{"formula": "tetragonal ordered Mg0.5Cd0.25Zn0.25O", "sg": "P-4m2", "case": "+2% (001) biaxial strain", "xc": "sX-LDA", "calculated direct band gap [eV]": 2.788}
{"formula": "Hf2ZrTa3Ti6", "sg": "Cmmm", "case": "on the lattice of Hf2ZrTa3Mn6", "xc": "optB88-vdW", "density of states within about 0.4 eV of the Fermi energy [states/eV per atom]": 1.374}
{"formula": "monoclinic HfTiRuPtSb2", "sg": "Cc", "case": "uniaxial strain ε = +0.8% along [010]", "xc": "r2SCAN", "remark": "doubtful", "average high-frequency dielectric constant": 16.78, "n∞ (orientational average)": 4.096}
{"formula": "rhombohedral HgSc4As4Se", "sg": "R3m", "case": "under uniaxial strain of +3% in the [11-20] direction, other dimensions fixed", "xc": "revPBE0+SOC", "calculated band gap Eg [eV]": 2.74}
{"formula": "Nb4AuSiC2", "sg": "P-6m2", "xc": "PBEsol", "density of states within about 0.2 eV of the Fermi energy [states/eV per atom]": 0.537, "modulus of rigidity (Hill average) [GPa]": 86.37, "Young's modulus E in the Hill approximation [GPa]": 228.7, "stiffness matrix element C11 [GPa]": 311.4, "stiffness matrix element C12 [GPa]": 144.4, "stiffness matrix element C13 [GPa]": 181.6}
{"formula": "Cl", "sg": "Cmce", "xc": "HSE06+D3", "volume per atom [Å^3/atom]": 31.6, "experimental value": "volume = 29.05 Å³/atom (diffraction)"}
{"formula": "orthorhombic MgNi2AsP", "sg": "Fmm2", "xc": "PET-OMat-S (machine-learned potential)", "remark": "doubtful: the cell and its end members may not have kept one structure", "energy relative to the composition-weighted average of MgNi2P2 and MgNi2As2 in their I4/mmm forms [meV/atom]": 10.16}
{"formula": "tetragonal CaY2Ru", "sg": "P4/mmm", "xc": "HSE06", "remark": "without LO-TO splitting", "ω_max(Γ) [cm^-1]": 201}
{"formula": "chalcopyrite AgGaS2", "sg": "I-42d", "case": "uniaxial strain ε = +2.4% along [110]", "xc": "PBEsol", "calculated band gap Eg [eV]": 0.93, "experimental value": "unstrained AgGaS2 (I-42d): band gap = 2.62 eV (298 K)"}
{"formula": "HfNbTiN3", "sg": "P312", "xc": "optB86b-vdW", "E_form [eV per atom]": -1.45}
{"formula": "ScRhPt2", "sg": "P4/mmm", "xc": "PBEsol", "elastic-constant Debye temperature TD [K]": 378.0}
{"formula": "orthorhombic ordered SrTe0.25Se0.75", "sg": "Pmmm", "xc": "r2SCAN+D3(BJ)", "hole conductivity effective mass (directional harmonic mean) [mₑ]": 0.456}
{"formula": "trigonal Pd2NiSi6", "sg": "P-3m1", "xc": "r2SCAN", "room-temperature resistivity [uOhm cm]": 24.9}
{"formula": "Pb2STe", "sg": "I-42d", "xc": "optPBE-vdW", "remark": "without LO-TO splitting", "ω_max(Γ) [cm^-1]": 178}
{"formula": "In2Ga2NSb3", "sg": "P3m1", "xc": "PET-OMAD-S (machine-learned potential)", "modulus of rigidity (Hill average) [GPa]": 19.86, "Young's modulus E in the Hill approximation [GPa]": 53.03, "stiffness matrix element C11 [GPa]": 76.38, "stiffness matrix element C12 [GPa]": 44.83, "stiffness matrix element C13 [GPa]": 32.70, "stiffness matrix element C33 [GPa]": 111.1}
{"formula": "orthorhombic Cs2KNaOI2", "sg": "Immm", "case": "-1.2% (001) biaxial strain", "xc": "PBEsol", "volume per atom [Å^3/atom]": 35.9}